Calculated properties

r2SCAN run on ordered Sn0.1Si0.4Ge0.5 (space group #44), ε_biax = +1% in the (001) plane finished: distance from silicon to the furthest atom in its first coordination sphere = 2.439 Å, lattice strain Δd/d_0 of the (001) planes = -0.720 %
PBE run on In6P4SbAs (space group #5), [100], [010] shear strain component = +3.6% finished: mean nearest-neighbor separation = 2.611 Å, smallest first-neighbour distance of phosphorus = 2.578 Å, distance from phosphorus to the furthest atom in its first coordination sphere = 2.629 Å
r²SCAN+D3(BJ) run on MoTiTa2S8 (space group #25), ε_biax = -0.5% in the (010) plane finished: distance from tantalum to the furthest atom in its first coordination sphere = 2.471 Å, lattice strain Δd/d_0 of the (010) planes = 0.105 %
r²SCAN+rVV10 run on L12 Fe3Pd (space group #221), ISPIN = 1 (remark: doubtful: it includes the strain energy of another functional's geometry) finished: energy difference E − E(FM start) = 1034 meV per Fe atom
PBE run on IrCaO3 (space group #63), (001) biaxial strain, ε_∥ = +1.6%, ε_⊥ = 0 finished: total magnetic moment per atom = 0.00 μ_B/atom; vs experiment: unstrained IrCaO3 (Cmcm): saturation moment per atom 0.008 μB (polycrystal, 5 K, SQUID magnetometry)
PBE+D3(BJ) run on NbSeTe (space group #156) finished: ρ = 7.160 g/cc, mean nearest-neighbor separation = 2.671 Å, cell parameter a = 3.499 Å, c-axis length = 26.19 Å
GFN1-xTB (tight binding) run on In6N5P (space group #8) (remark: without LO-TO splitting) finished: highest-frequency Γ mode without LO–TO splitting = 431 1/cm
PBEsol run on NiAs-type NbS (space group #194), ε_biax = +2% in the (0001) plane (remark: without LO-TO splitting) finished: highest-frequency Γ mode without LO–TO splitting = 388 1/cm
PBEsol run on Ni3CoSi4 (space group #6), ε_biax = +3% in the (010) plane finished: V/N = 11.8 Å^3/atom
GFN1-xTB (tight binding) run on MoNbS2Se2 (space group #187) finished: elastic modulus C33 = 102.5 GPa, elastic modulus C44 = 3.65 GPa, Poisson's ratio (Voigt–Reuss–Hill average) = 0.355
optB88-vdW run on PtSiCSn (space group #156) finished: V/N = 16.9 Å^3/atom
AM05 run on ordered Ge0.1875Si0.8125 (space group #8), -2% [100] uniaxial strain finished: directionally averaged hole effective mass (harmonic mean) = 0.195 m₀